Calculated properties

Crystal & Space group & Case & Method & Remark & Result & measured \\
\hline
Co$_2$NiSn & F$\bar{4}$3m & - & DFT-PBEsol & - & theoretical density 9.747 g cm⁻³; average nearest-neighbour interatomic distance 2.537 Å; a-axis length 5.860 Å; mean bond length between the Co site and its 8 nearest neighbours 2.537 Å & - \\
CoPdSbAs & Pmm2 & -1.2% (001) biaxial strain & PET-OMAD-S (machine-learned potential) & - & mean atomic volume 16.6 Å3/atom & - \\
Pt3Ir5Si8 & Cm & on the lattice of Pt3Ni5Si8 & DFT (r2SCAN) & - & average DOS within approximately ±0.4 eV of the Fermi level 0.184 states/eV per atom & - \\
cassiterite (stannic oxide) & - & under +3.38% shear between [100] and [001] & PET-OMat-S (machine-learned potential) & - & E$_{strain}$ 3.807 meV/atom; shear stress σ$_s$ 2.857 GPa & - \\
YScN2 & P4/mmm & - & SevenNet-0 (machine-learned potential) & without LO-TO splitting & highest phonon wavenumber at q = 0 (without LO–TO splitting) 498 1/cm & - \\
BaTaO3 & P4/mmm & at 4 GPa & MACE-MPA-0 (machine-learned potential) & - & mean atomic volume 13.8 Å3/atom & - \\
LaYO3 & P3m1 & +2.4% uniaxial strain along [1-100], other dimensions held & DFT-PBE & - & minimum optical phonon frequency ω$_{min}$ at the Γ point (imaginary modes negative) 108.6 1/cm; average ε$_∞$ 4.606; static refractive index n(0) averaged over directions 2.146 & - \\
HfZrSe$_4$ & Cmmm & - & DFT-PBEsol & - & theoretical band-gap energy 0.00 eV & - \\
SnHfO$_4$ & P$\bar{4}$2$_1$m & - & DFT-PBEsol & - & formation energy per atom -2.59 eV atom⁻¹ & - \\
GeBi$_3$SbTe$_7$ & P3m1 & -3% (0001) biaxial strain & rev-vdW-DF2 & doubtful: the gap is so narrow that the bands may be inverted & hole conductivity effective mass (directional harmonic mean) 0.089 m₀ & - \\
SnGe$_2$SiO$_8$ & Pmmm & - & DFT (LDA) & - & mean atomic volume 9.7 Å3/atom & - \\
copper zirconate & R3 & - & DFT-PBEsol & not the ground state & theoretical density 5.937 g cm⁻³; average nearest-neighbour interatomic distance 2.041 Å; a-axis length 5.334 Å; unit-cell parameter c 13.81 Å; mean bond length between the Cu site and its 6 nearest neighbours 2.114 Å & - \\
NbZrV$_2$Si$_4$ & Pmm2 & at 8 GPa & DFT-PBEsol & - & mean atomic volume 14.2 Å3/atom & - \\
FeCoPtNi & P2/m & - & DFT-PBE & - & net spin moment 1.36 μ_B/atom & FeCoPtNi (alloy, Fm-3m): saturation moment per atom = 1.452 μB (50 K, isothermal magnetization) \\
rock salt lithium hydride & - & - & DFT-PBE & - & theoretical band-gap energy 2.97 eV & - \\
HfTi$_3$Si$_4$ & Pm & +1% (001) biaxial strain & DFT-PBEsol & - & average DOS within approximately ±0.2 eV of the Fermi level 0.292 states/eV per atom; E$_{strain}$ 2.396 meV/atom; average in-plane stress (tensile positive) 2.853 GPa & - \\
Sr$_2$TiHfO$_6$ & Amm2 & (001) plane strained biaxially by +2%, remaining dimensions unchanged & DFT-PBE & - & average nearest-neighbour interatomic distance 2.097 Å; minimum first-shell distance around Sr 2.657 Å; longest Sr–neighbour distance in the first coordination sphere 3.163 Å & - \\
TaNb5N6 & R32 & at 6 GPa & DFT-PBE & - & a-axis length 5.091 Å; unit-cell parameter c 17.21 Å; theoretical density 9.408 g cm⁻³; average nearest-neighbour interatomic distance 2.215 Å; minimum first-shell distance around Nb 2.218 Å; longest Nb–neighbour distance in the first coordination sphere 2.228 Å & - \\
hafnium disulphide & P6$_3$mc & - & PBE+D3(BJ) & - & formation energy per atom -1.69 eV atom⁻¹ & - \\
Sr$_2$Fe$_2$O$_5$ & P4/mmm & spin polarisation off & DFT-PBEsol & - & theoretical band-gap energy 0.00 eV & Sr2Fe2O5 (Ima2): band gap = 2.0 eV (film, optical transmission edge) \\
Mg$_5$In & R32 & - & PET-OMAD-S (machine-learned potential) & - & formation energy per atom -0.06 eV atom⁻¹ & - \\
Pt$_3$Zn$_3$AlSn & Amm2 & - & DFT-PBE & - & mean atomic volume 16.0 Å3/atom & - \\
Gd$_2$ScAlO$_6$ & P4/mmm & - & DFT-PBE & doubtful & hole conductivity effective mass (directional harmonic mean) 0.829 m₀ & - \\
PbMgSe2 & P-6m2 & - & DFT (LDA) & - & mean atomic volume 30.8 Å3/atom & - \\
YScInN$_3$ & Imm2 & at the lattice parameters of YScGaN$_3$ & DFT-PBEsol & - & average nearest-neighbour interatomic distance 2.215 Å; mean bond length between the In site and its 6 nearest neighbours 2.295 Å & - \\
HfNbNO3 & P21 & - & SCAN & doubtful & hole conductivity effective mass (directional harmonic mean) 1.637 m₀ & - \\
Fe$_2$AsI & - & ultrathin sheet, uniaxial ΔL/L$_0$ = +1% along the in-plane direction orthogonal to a shortest lattice vector & hybrid DFT (HSE06) & - & maximum atom-resolved spin moment 3.225 μB & - \\
6R-CaGe2 & R-3m & - & DFT (r2SCAN) & - & incompressibility 57 GPa & - \\
Si$_2$CGe & Pmn2$_1$ & (001) plane strained biaxially by +1.5%, remaining dimensions unchanged & DFT-PBEsol & - & average nearest-neighbour interatomic distance 2.044 Å; minimum first-shell distance around C 1.938 Å; longest C–neighbour distance in the first coordination sphere 1.999 Å & - \\
AgBiPI & R3m & - & PBE+D3(BJ) & doubtful & c$_{44}$ 6.89 GPa; polycrystalline Poisson's ratio ν (Hill average) 0.403; polycrystalline longitudinal elastic wave velocity v$_l$ 2.961 km s⁻¹; polycrystalline shear wave velocity 1.194 km s⁻¹; θ$_D$^el 135.8 K & - \\
PtNiGe$_2$ & Pmc2$_1$ & uniaxial strain ε = -1% along [001] & DFT-PBEsol & - & longest Ge–neighbour distance in the first coordination sphere 2.904 Å; mean transverse normal strain 0.392 % & - \\
PbGeSi$_2$O$_8$ & C2 & - & DFT-PBE & - & average electron effective mass 0.79 m₀ & - \\